Crystal  Space group  Method  Remark  Result  expt.
GaP  -  LAK  -  Voigt–Reuss–Hill shear modulus 55.82 GPa; E_Hill 135.7 GPa; stiffness matrix element C11 132.0 GPa; stiffness matrix element C12 53.38 GPa; stiffness matrix element C44 70.61 GPa  shear modulus 58 GPa (zincblende, isotropic polycrystal average), Young's modulus 140 GPa, C11 141.2 GPa (zincblende, single crystal, 300 K, n-type, 1-8e16 cm-3), C12 62.5 GPa (cubic, single crystal), C44 70.47 GPa (zincblende, single crystal, 300 K, n-type, 1-8e16 cm-3)
spinel MgRh2O4  -  PBEsol  -  Voigt–Reuss–Hill shear modulus 50.31 GPa; E_Hill 138.3 GPa; stiffness matrix element C11 234.8 GPa; stiffness matrix element C12 159.0 GPa; stiffness matrix element C44 60.82 GPa  -
AlN  -  PBE  -  Voigt–Reuss–Hill shear modulus 121.4 GPa; E_Hill 301.4 GPa; E − EZB -21.43 meV atom⁻¹; Hill-averaged Poisson ratio 0.241; empirically estimated Vickers hardness 18.33 GPa  shear modulus 126 GPa (ceramic, hot-pressed), Young's modulus 300 GPa (wurtzite, ceramic), Poisson's ratio 0.24 (ceramic), Vickers hardness 12 GPa (wurtzite, ceramic, 298 K)
α-Ge3N4  -  MACE-MPA-0 (machine-learned potential)  -  Voigt–Reuss–Hill shear modulus 80.01 GPa; E_Hill 205.9 GPa; stiffness matrix element C11 270.5 GPa; stiffness matrix element C12 108.5 GPa; stiffness matrix element C13 99.19 GPa; stiffness matrix element C33 294.7 GPa  Ge3N4 (Fd-3m): shear modulus 188 GPa (laser ultrasonics)
trigonal ZrV5CN5  P3m1, No. 156  PET-MAD-S 1.6 (machine-learned potential)  -  Voigt–Reuss–Hill shear modulus 179.3 GPa; E_Hill 441.5 GPa; stiffness matrix element C11 534.9 GPa; stiffness matrix element C12 178.8 GPa; stiffness matrix element C13 101.0 GPa; stiffness matrix element C33 631.9 GPa  -
Pb2TiNbO6  P4/mmm  SevenNet-l3i5 (machine-learned potential)  -  Voigt–Reuss–Hill shear modulus 70.35 GPa; E_Hill 184.2 GPa; stiffness matrix element C11 285.8 GPa; stiffness matrix element C12 98.41 GPa; stiffness matrix element C13 101.0 GPa; stiffness matrix element C33 278.4 GPa  -
trigonal VBr2  P-3m1, No. 164  PET-OMat-S+D3(BJ) (machine-learned potential)  not the ground state  Voigt–Reuss–Hill shear modulus 17.60 GPa; E_Hill 43.29 GPa; stiffness matrix element C11 75.46 GPa; stiffness matrix element C12 18.31 GPa; stiffness matrix element C13 10.55 GPa; stiffness matrix element C33 32.62 GPa  -
tetragonal Fe6PdPt  P4/mmm, No. 123  PET-OMat-S (machine-learned potential)  -  Voigt–Reuss–Hill shear modulus 35.82 GPa; E_Hill 98.03 GPa; stiffness matrix element C11 143.6 GPa; stiffness matrix element C12 113.1 GPa; stiffness matrix element C13 116.5 GPa; stiffness matrix element C33 138.5 GPa  -
orthorhombic Au4PbSnP4  Amm2, No. 38  PET-OMat-S (machine-learned potential)  -  Voigt–Reuss–Hill shear modulus 25.73 GPa; E_Hill 69.63 GPa  -
orthorhombic CdHg3STe3  Pmm2, No. 25  PET-MAD-S 1.6 (machine-learned potential)  -  Voigt–Reuss–Hill shear modulus 12.71 GPa; E_Hill 34.61 GPa; Hill-averaged Poisson ratio 0.361; longitudinal sound speed in the polycrystalline material 2.866 km/s; polycrystalline transverse sound velocity 1.335 km/s; Debye temperature from elastic constants 139.8 K  -
CSi5N8  I-4  PET-MAD-S 1.6 (machine-learned potential)  -  Voigt–Reuss–Hill shear modulus 175.3 GPa; E_Hill 435.1 GPa; stiffness matrix element C11 419.3 GPa; stiffness matrix element C12 221.3 GPa; stiffness matrix element C13 199.8 GPa; stiffness matrix element C33 438.5 GPa  -
wurtzite InAs  P63mc  r²SCAN  -  Voigt–Reuss–Hill shear modulus 28.02 GPa; E_Hill 72.17 GPa; stiffness matrix element C11 97.73 GPa; stiffness matrix element C12 42.07 GPa; stiffness matrix element C13 29.37 GPa; stiffness matrix element C33 112.9 GPa  InAs (F-43m): shear modulus 28 GPa, Young's modulus 74 GPa
rhombohedral SiGe  R-3m, No. 166  GFN1-xTB (tight binding)  -  Voigt–Reuss–Hill shear modulus 40.03 GPa; E_Hill 102.6 GPa; stiffness matrix element C11 136.9 GPa; stiffness matrix element C12 53.15 GPa; stiffness matrix element C13 44.70 GPa; stiffness matrix element C33 143.9 GPa  -
hexagonal In2GaAlSe6  P-6m2, No. 187  PBEsol+D3(BJ)-ATM  doubtful  Voigt–Reuss–Hill shear modulus 19.32 GPa; E_Hill 53.08 GPa; stiffness matrix element C11 91.25 GPa; stiffness matrix element C12 76.31 GPa; stiffness matrix element C13 40.49 GPa; stiffness matrix element C33 133.3 GPa  -
Sr2CuWS6  Fm-3m  PET-OMAD-S (machine-learned potential)  -  Voigt–Reuss–Hill shear modulus 10.30 GPa; E_Hill 29.60 GPa; stiffness matrix element C11 85.87 GPa; stiffness matrix element C12 74.41 GPa; stiffness matrix element C44 15.25 GPa  -
tetragonal MgAl2S2Se2  I4_1md, No. 109  PET-OMAD-S (machine-learned potential)  -  Voigt–Reuss–Hill shear modulus 23.61 GPa; E_Hill 63.93 GPa; stiffness matrix element C11 104.5 GPa; stiffness matrix element C12 51.72 GPa; stiffness matrix element C13 62.74 GPa; stiffness matrix element C33 91.70 GPa  -
trigonal NaBiTe2  P3m1, No. 156  PET-OMat-S (machine-learned potential)  -  Voigt–Reuss–Hill shear modulus 3.40 GPa; E_Hill 9.49 GPa; stiffness matrix element C11 26.41 GPa; stiffness matrix element C12 24.23 GPa; stiffness matrix element C13 6.86 GPa; stiffness matrix element C33 17.88 GPa  -
monoclinic SnSSe  P2/m, No. 10  PET-MAD-S 1.6+D3(BJ) (machine-learned potential)  -  Voigt–Reuss–Hill shear modulus 19.49 GPa; E_Hill 49.66 GPa  -
trigonal Pb2HgS2Te  P3m1, No. 156  PET-OMAD-S (machine-learned potential)  -  Voigt–Reuss–Hill shear modulus 5.68 GPa; E_Hill 15.77 GPa; stiffness matrix element C11 58.20 GPa; stiffness matrix element C12 48.89 GPa; stiffness matrix element C13 6.52 GPa; stiffness matrix element C33 22.01 GPa  -
trigonal Be4Zn4S7Se  P3m1, No. 156  PET-OMat-S (machine-learned potential)  -  Voigt–Reuss–Hill shear modulus 40.12 GPa; E_Hill 102.2 GPa; stiffness matrix element C11 125.8 GPa; stiffness matrix element C12 48.31 GPa; stiffness matrix element C13 40.19 GPa; stiffness matrix element C33 171.6 GPa  -
rhombohedral Hf8C5  R-3m, No. 166  SevenNet-0 (machine-learned potential)  -  Voigt–Reuss–Hill shear modulus 78.96 GPa; E_Hill 207.0 GPa; stiffness matrix element C11 301.1 GPa; stiffness matrix element C12 123.8 GPa; stiffness matrix element C13 128.2 GPa; stiffness matrix element C33 278.3 GPa  -
tetragonal HgZrO2Se  P4/mmm, No. 123  MACE-MPA-0 (machine-learned potential)  -  Voigt–Reuss–Hill shear modulus 42.69 GPa; E_Hill 110.6 GPa; stiffness matrix element C11 307.9 GPa; stiffness matrix element C12 72.67 GPa; stiffness matrix element C13 26.62 GPa; stiffness matrix element C33 92.92 GPa  -
GeSi5  P3m1  PET-OMat-S (machine-learned potential)  -  Voigt–Reuss–Hill shear modulus 58.28 GPa; E_Hill 141.6 GPa; stiffness matrix element C11 168.2 GPa; stiffness matrix element C12 44.82 GPa; stiffness matrix element C13 35.26 GPa; stiffness matrix element C33 176.2 GPa  -
monoclinic PdNi3Si4  Pm, No. 6  PET-OMat-S (machine-learned potential)  -  Voigt–Reuss–Hill shear modulus 61.44 GPa; E_Hill 163.2 GPa  -
orthorhombic GaAl2NP2  Imm2, No. 44  PET-OMAD-S (machine-learned potential)  -  Voigt–Reuss–Hill shear modulus 54.45 GPa; E_Hill 138.3 GPa; Hill-averaged Poisson ratio 0.270; empirically estimated Vickers hardness 8.222 GPa; longitudinal sound speed in the polycrystalline material 7.221 km/s; polycrystalline transverse sound velocity 4.056 km/s  -
rhombohedral Ru4GeSi3  R3, No. 146  PBE  -  Voigt–Reuss–Hill shear modulus 95.22 GPa; E_Hill 246.1 GPa; stiffness matrix element C11 345.3 GPa; stiffness matrix element C12 136.0 GPa; stiffness matrix element C13 112.8 GPa  -
tetragonal Pt2NCl  P-4m2, No. 115  PBEsol  -  Voigt–Reuss–Hill shear modulus 28.86 GPa; E_Hill 81.32 GPa; stiffness matrix element C11 197.9 GPa; stiffness matrix element C12 91.14 GPa; stiffness matrix element C13 136.3 GPa; stiffness matrix element C33 261.1 GPa  -
BaNi2Sb2O8  R3  CHGNet 0.3.0 (machine-learned potential)  -  Voigt–Reuss–Hill shear modulus 15.24 GPa; E_Hill 38.59 GPa; Hill-averaged Poisson ratio 0.266; longitudinal sound speed in the polycrystalline material 2.999 km/s; polycrystalline transverse sound velocity 1.694 km/s; Debye temperature from elastic constants 227.2 K  -
tetragonal BaIn2  P4/nmm, No. 129  r²SCAN  doubtful  Voigt–Reuss–Hill shear modulus 18.22 GPa; E_Hill 45.63 GPa; stiffness matrix element C11 53.66 GPa; stiffness matrix element C12 24.66 GPa; stiffness matrix element C13 17.14 GPa; stiffness matrix element C33 52.05 GPa  -
YSiGeNbO8  I-4m2  MACE-MPA-0 (machine-learned potential)  -  Voigt–Reuss–Hill shear modulus 74.08 GPa; E_Hill 196.9 GPa; stiffness matrix element C11 332.9 GPa; stiffness matrix element C12 75.81 GPa; stiffness matrix element C13 137.2 GPa; stiffness matrix element C33 383.4 GPa  -
wurtzite GaAs  -  LDA  -  Voigt–Reuss–Hill shear modulus 45.31 GPa; E_Hill 113.0 GPa; E − EZB 10.78 meV atom⁻¹; Hill-averaged Poisson ratio 0.247; empirically estimated Vickers hardness 6.842 GPa  GaAs (F-43m): shear modulus 46.6 GPa, Young's modulus 117 GPa, Poisson's ratio 0.24; GaAs (sphalerite, F-43m): Knoop hardness 7.5 GPa (single crystal, 25 g load, varies with orientation)
monoclinic Ge2Si4C  Cm, No. 8  PET-OMAD-S (machine-learned potential)  -  Voigt–Reuss–Hill shear modulus 60.20 GPa; E_Hill 149.9 GPa  -